Simulation summary

Crystal & Symmetry & Case & Method & Result & measured \\
\hline
Ta2NbS2 & Aem2 & - & r²SCAN+rVV10 & magnetization M 0.00 μ_B/atom & - \\
Au$_{3}$USi & I4mm, No. 107 & - & GGA-PBE & magnetization M 0.00 μ_B/atom & - \\
CdSiN$_{2}$ & I-42d, No. 122 & - & HSEsol & magnetization M 0.00 μ_B/atom & - \\
scheelite-type calcium molybdate & - & - & r²SCAN & density 4.27 g/cm^3; cohesive energy (E$_{coh}$) 5.93 eV atom⁻¹ & density = 4.255 g/cm³ (tetragonal, X-ray density) \\
Hf$_{3}$Sr$_{4}$O$_{10}$ & I4/mmm, No. 139 & - & r²SCAN & E$_{form}$ -3.54 eV atom⁻¹ & - \\
ScAgP$_{2}$S$_{6}$ & P-31c, No. 163 & - & HSE & calculated electronic band gap 2.96 eV & - \\
MnNaF$_{4}$ & R-3, No. 148 & - & GGA-PBE & volume per atom 14.7 Å³/atom & MnNaF4 (P21/c): volume = 12.81 Å³/atom (diffraction) \\
YBS$_{3}$ & Pna2$_{1}$, No. 33 & - & r²SCAN & volume per atom 19.3 Å³/atom & - \\
V$_{12}$S$_{7}$ & P-6, No. 174 & - & GGA-PBE & density 5.83 g/cm^3; formation energy with respect to competing phases 111 meV per atom; cohesive energy (E$_{coh}$) 5.20 eV atom⁻¹; density of states at the Fermi energy 0.81 per eV per atom & - \\
Ti$_{7}$Pb$_{6}$CaO$_{21}$ & P4mm, No. 99 & - & r²SCAN+rVV10 & B$_{0}$ 98 GPa & - \\
RbAgBr2 & Cmcm & - & r²SCAN+rVV10 & density 4.79 g/cm^3; cohesive energy (E$_{coh}$) 2.95 eV atom⁻¹ & - \\
FeMn$_{2}$Ta$_{2}$ & I4/mmm, No. 139 & - & r²SCAN & density 11.66 g/cm^3; cohesive energy (E$_{coh}$) 5.40 eV atom⁻¹; density of states at the Fermi energy 0.50 per eV per atom & - \\
FeCuLiF$_{6}$ & P4$_{2}$nm, No. 102 & - & r²SCAN+U & maximum magnetic moment on an individual atom 4.03 Bohr magnetons; saturation magnetisation μ_0M_s 0.00 T; energetic preference for ferromagnetism over the lowest-lying alternative ordering -18 meV per magnetic atom & - \\
Au$_{2}$BaSe$_{2}$ & C2/m, No. 12 & - & r²SCAN & density 8.19 g/cm^3; formation energy with respect to competing phases 41 meV per atom; cohesive energy (E$_{coh}$) 3.76 eV atom⁻¹ & - \\
MgZnGe2P4 & I-4 & - & HSEsol & E$_{form}$ -0.30 eV atom⁻¹ & - \\
RbMnP & P4/nmm & transition: Néel & r²SCAN+rVV10 fit to orders & Curie-Weiss temperature from energy mapping -2377 K; magnon bandwidth W from a fit to the energies of magnetic configurations 152 meV; spin-wave velocity v$_{sw}$ from exchange constants fitted to different magnetic orders 39.8 km/s & - \\
NiCo$_{3}$Mn$_{2}$Ge$_{2}$ & P-4m2, No. 115 & transition: Curie & PBE force theorem & Curie–Weiss temperature from the magnetic force theorem 879 K; spin-wave bandwidth (magnetic force theorem) 542 meV; magnon stiffness calculated with the force theorem 475 meV Å² & - \\
AsClF4 & Cmcm & - & r²SCAN+D4 & lattice energy (E$_{latt}$) 44.7 kJ mol⁻¹ & - \\
Hg$_{4}$AsI$_{5}$ & Cmce, No. 64 & - & r²SCAN+rVV10 & volume per atom 36.2 Å³/atom & - \\
CsPb2InO6 & Immm & - & r²SCAN+rVV10 & magnetization M 0.00 μ_B/atom & - \\
MnFe2Au & Pmma & - & r²SCAN & volume per atom 14.2 Å³/atom & - \\
W$_{3}$BP$_{2}$ & Fdd2, No. 43 & - & GGA-PBE & magnetization M 0.00 μ_B/atom & - \\
Sr2Be3O5 & P321 & - & r²SCAN & shear modulus μ 67 GPa; Young's modulus (Y) 169 GPa & - \\
IrFeO$_{3}$ & R3c, No. 161 & - & r²SCAN & weak magnetisation μ0M 5.7 mT & - \\
BiAg$_{3}$I$_{6}$ & C2, No. 5 & - & r²SCAN+rVV10 & density 6.03 g/cm^3; formation energy with respect to competing phases 15 meV per atom; cohesive energy (E$_{coh}$) 2.43 eV atom⁻¹ & - \\
InTl$_{2}$Mg$_{5}$Tm & Amm2, No. 38 & - & a learned potential, which relaxed it where DFT didn't & volume of the structure optimised with an ML potential alone 23.34 Å³/atom; formation energy ΔE$_{f}$ predicted by a machine-learned interatomic potential (MLIP) for its own relaxed structure -0.186 eV atom⁻¹; energy above hull (E$_{hull}$) from relaxation with only a machine learning interatomic potential 39 meV per atom & - \\
LiYbBi & Pnma & - & r²SCAN+rVV10 & magnetization M 0.00 μ_B/atom & - \\
LiFeRuO4 & Imma & - & r²SCAN+U & magnetization M 0.43 μ_B/atom & - \\
HfIr2 & Pnma & - & r²SCAN & magnetization M 0.00 μ_B/atom & - \\
PbBiO2I & C2/m & - & HSE & calculated electronic band gap 2.85 eV & PbBiO2I (alloy, I4/mmm): band gap = 2.2 eV (absorption edge in diffuse reflectance at ambient pressure) \\
Co$_{2}$ThSi$_{2}$ & I4/mmm, No. 139 & - & GGA-PBE & E$_{form}$ -0.80 eV atom⁻¹ & - \\
Ni2Be2Si & I4/mmm & - & r²SCAN & volume per atom 9.5 Å³/atom & - \\